Computed values

According to HSE12, Y3Zr3Sb5As (Cm, monoclinic) has a DOS within ~0.4 eV of EF of 0.393 states/eV per atom and an energy relative to the composition-weighted average of YZrSb2 and YZrAs2 in their R-3m forms of 9.631 meV/atom.
In the lab, MnPt (P4/mmm) shows an ordered moment of 4.3 μB (for Mn, at room temperature). According to HSE06, MnPt (Pmma, orthorhombic) has a DOS within ~0.4 eV of EF of 0.273 states/eV per atom and a max. atomic spin moment ms of 4.409 μ_B.
According to rVV10, TiTe2 (Cm, monoclinic) has a DOS within ~0.4 eV of EF of 0.759 states/eV per atom.
According to HSE06+D3(BJ), ordered CdNSe0.5S2.5 (P1, triclinic) has a DOS within ~0.4 eV of EF of 0.127 states/eV per atom and an energy relative to the composition-weighted average of CdNSe3 and CdNS3 in their R-3 forms of -0.267 meV/atom.
At the PBEsol level, LaRhGe3 (Fmm2, orthorhombic) shows a DOS within ~0.4 eV of EF of 0.325 states/eV per atom.
According to r²SCAN, ordered Ba0.5Sr0.5Mg2AuAg (Amm2, orthorhombic) has a DOS within ~0.4 eV of EF of 0.506 states/eV per atom, a maximum phonon frequency at Γ (simulation cell) of 263.6 cm⁻¹ and an energy relative to the composition-weighted average of BaMg2AuAg and SrMg2AuAg in their I4mm forms of 4.497 meV/atom.
According to LDA (VWN), Co2RhNi3Cd6 (Immm, orthorhombic) (lattice parameters set to Co2RhNi3Zn6 values) has a DOS within ~0.4 eV of EF of 0.618 states/eV per atom.
According to WC+SOC, Zn3Al (Pm-3m, cubic) has a DOS within ~0.4 eV of EF of 0.309 states/eV per atom.
At the PBEsol level, Sr3Hf2TiPt6 (Cmmm, orthorhombic) shows a DOS within ~0.4 eV of EF of 0.585 states/eV per atom, a polycrystalline shear modulus in the Voigt-Reuss-Hill approximation of 39.68 GPa, a modulus of elasticity (Hill average) of 105.6 GPa, a maximum phonon frequency at Γ (simulation cell) of 234.7 cm⁻¹, an energy relative to the composition-weighted average of SrHfPt2 and SrTiPt2 in their P4/mmm forms of 4.769 meV/atom and a Poisson's ratio from the Hill-averaged bulk and shear moduli of 0.331.
According to HSE06, La4Zr4BiPb3 (I4mm, tetragonal) has a DOS within ~0.4 eV of EF of 0.832 states/eV per atom and an energy relative to the composition-weighted average of LaZrBi and LaZrPb in their P4/nmm forms of -2.677 meV/atom.
According to PBEsol, Ba3SrGa4Si4 (P-6m2) has a DOS within ~0.4 eV of EF of 0.457 states/eV per atom.
At the HSE06 level, V4WRu (P4/mmm) shows a DOS within ~0.4 eV of EF of 0.532 states/eV per atom and a maximum phonon frequency at Γ (simulation cell) of 364.0 cm⁻¹.
At the rVV10 level, In2Sb (P63/mmc, hexagonal) shows a DOS within ~0.4 eV of EF of 0.433 states/eV per atom.
According to r²SCAN+SOC, beta-brass (ZnCu) (Pm-3m, cubic) has a DOS within ~0.4 eV of EF of 0.229 states/eV per atom.
At the TPSS level, Ta4C3O (Pm-3m) shows a DOS within ~0.4 eV of EF of 0.390 states/eV per atom.
At the HSE06 level, NbMo2W (P4/mmm, tetragonal) shows a DOS within ~0.4 eV of EF of 0.373 states/eV per atom, a maximum phonon frequency at Γ (simulation cell) of 283.2 cm⁻¹ and an energy relative to the composition-weighted average of NbW3 and NbMo3 in their P4/mmm forms of -26.67 meV/atom.
At the r²SCAN+SOC level, BaSrCuO2Se (I4/mmm, tetragonal) ((001)-plane biaxial strain: +0.5%) shows a DOS within ~0.4 eV of EF of 0.318 states/eV per atom, an E(ε) − E(0) of 0.651 meV/atom and an average in-plane stress (tensile positive) of 0.991 GPa.
At the PBEsol+SOC level, PtNi4 (I4/m, tetragonal) shows a DOS within ~0.4 eV of EF of 1.526 states/eV per atom, a max. atomic spin moment ms of 0.631 μ_B and a largest magnitude of the atomic orbital moment μL of 0.108 μ_B.
According to r²SCAN, ordered Sc4ZrZn0.5Hg0.5 (I4/mmm, tetragonal) (+2% strain along the [110] axis, no transverse cell relaxation) has a DOS within ~0.4 eV of EF of 1.295 states/eV per atom, an E(ε) − E(0) of 3.081 meV/atom and a uniaxial stress (+ tensile, − compressive) of 2.130 GPa.
According to r²SCAN+SOC, WAlSe4 (Cmmm) has a DOS within ~0.4 eV of EF of 0.593 states/eV per atom.
At the LDA level, VAl5 (P6322, hexagonal) shows a DOS within ~0.4 eV of EF of 0.615 states/eV per atom.
At the MS2 level, Zn3GaN4 (P-43m) shows a DOS within ~0.4 eV of EF of 0.584 states/eV per atom.
At the PBEsol+D3 level, BaCaSnBi (Pmmm) shows a DOS within ~0.4 eV of EF of 0.534 states/eV per atom.
According to r²SCAN, Sc6CoO12 (R-3) has a DOS within ~0.4 eV of EF of 0.368 states/eV per atom, a spin polarisation in the vicinity of the Fermi level of -68.17 % and a max. atomic spin moment ms of 1.804 μ_B.